First-principles data

According to hybrid DFT (HSE06), rhombohedral Ta2GaB [R3m, no. 160] (lattice fixed to that of Ta2GaC) (remark: without LO-TO splitting) has a top zone-centre optical mode of 754 cm-1.
According to DFT (PBEsol), trigonal SrCoO6I [P312, no. 149] has a V/N of 13.1 Å^3/atom.
According to hybrid DFT (HSE06), rhombohedral ordered In0.5Al0.5As0.25Sb0.75 [R3m, no. 160] has a calculated energy gap of 0.42 eV.
At the WC level, orthorhombic Ba2Ir2Zn [Immm, no. 71] (remark: doubtful: it includes the strain energy of another functional's geometry) shows a heat of formation of -0.16 eV per atom.
At the DFT (PBEsol) level, tetragonal LaAuPdGe2 [I-4m2, no. 119] shows a lowest zone-center optical phonon frequency (negative if imaginary) of 37.46 cm-1, a phonon-limited in-plane resistivity ρab at room temperature of 28.41 μΩ-cm, a phonon-induced electrical resistivity in the c direction at room temperature of 12.72 μΩ-cm, a λep of 0.487 and an electron mean free path λ (300 K) of 7.075 nm.
At the DFT (PBEsol) level, monoclinic ordered Ge0.625Si0.375 [Pm, no. 6] ((001) in-plane biaxial strain of +3.6%, no out-of-plane cell relaxation) shows an elastic strain energy of 31.79 meV/atom and a direction-averaged in-plane stress σip (positive for tension) of 5.974 GPa.
According to r2SCAN+D3(BJ), trigonal InSiTe3 [P-31m, no. 162] (-1.6% uniaxial strain parallel to [1-100]) has a V/N of 31.0 Å^3/atom.
At the DFT (r2SCAN) level, tetragonal SrIrGe3 [I4mm, no. 107] shows a ρλ along the c-axis of 14.24 10⁻¹⁶ Ω m².
At the TPSS level, rhombohedral strontium hexafluoroplumbate (SrPbF6) [R-3, no. 148] shows a V/N of 14.2 Å^3/atom. Experimentally, SrPbF6 (P42/mmc) has a volume of 15.20 Å³/atom (diffraction).
At the DFT-LDA level, rhombohedral CaZn3SeTe3 [R3m, no. 160] shows a heat of formation of -0.73 eV per atom.
According to DFT (r2SCAN), TiNbCoSi2 [I-4m2] (at 5 GPa) has an a-axis lattice constant of 3.679 Å, a unit-cell parameter c of 10.92 Å, a calculated density of 5.748 g/cm^3, an average nearest-neighbour interatomic distance of 2.438 Å, a shortest center-to-vertex distance in the Nb coordination polyhedron of 2.448 Å and a distance from niobium to the furthest atom in its first coordination sphere of 2.602 Å.
At the MACE-MPA-0 (machine-learned potential) level, trigonal PdAuNiSn2 [P3m1, no. 156] (+1% (10-10) biaxial strain) shows an elastic strain energy of 1.299 meV/atom and a direction-averaged in-plane stress σip (positive for tension) of 1.119 GPa.
At the DFT (r2SCAN) level, monoclinic Pb2Ge3C [Cm, no. 8] (at a pressure of 2 GPa) (remark: without LO-TO splitting) shows a top zone-centre optical mode of 621 cm-1.
According to SevenNet-0 (machine-learned potential), Ga3PAsSb [Cm] (on the lattice of In3PAsSb) has a lowest zone-center optical phonon frequency (negative if imaginary) of 46.82 cm-1.
According to DFT (PBEsol), monoclinic SrCa5P3At3 [Cm, no. 8] (at a pressure of 6 GPa) has a V/N of 26.8 Å^3/atom.
At the vdW-DF2 level, rhombohedral sodium gallate (NaGaO2) [R3m, no. 160] shows a V/N of 11.5 Å^3/atom. Experiment gives NaGaO2 (Pna21) a volume of 13.12 Å³/atom (diffraction).
At the DFT (r2SCAN) level, monoclinic Cu5Au [C2/m, no. 12] shows a V/N of 12.6 Å^3/atom.
According to DFT-LDA, Cu2CdGeSeSTe2 [Cm] (remark: doubtful: it includes the strain energy of another functional's geometry) has a heat of formation of -0.22 eV per atom.
According to AM05, cubic magnesium telluride (MgTe) [F-43m, no. 216] (-2% uniaxial strain parallel to [110]) has an elastic strain energy of 1.851 meV/atom and a uniaxial tensile stress (negative in compression) of -0.747 GPa.
At the DFT (r2SCAN) level, Ca2SrI6 [P-62m] shows a lowest zone-center optical phonon frequency (negative if imaginary) of -80.30 cm-1.
At the DFT (PBEsol) level, rhombohedral K2LiAs [R3m, no. 160] (remark: doubtful: the gap is so narrow that the bands may be inverted) shows a reciprocal of the direction-averaged inverse hole effective mass of 0.209 m0.
According to hybrid DFT (HSE06), monoclinic Zn2Sn3O8 [C2/m, no. 12] has a calculated energy gap of 3.33 eV.
At the DFT (PBEsol) level, tetragonal Ga5N2As3 [I-4m2, no. 119] (remark: without LO-TO splitting) shows a top zone-centre optical mode of 479 cm-1.
At the rev-vdW-DF2+U level, tetragonal Lu2MoO6 [I-42m, no. 121] shows a V/N of 13.6 Å^3/atom.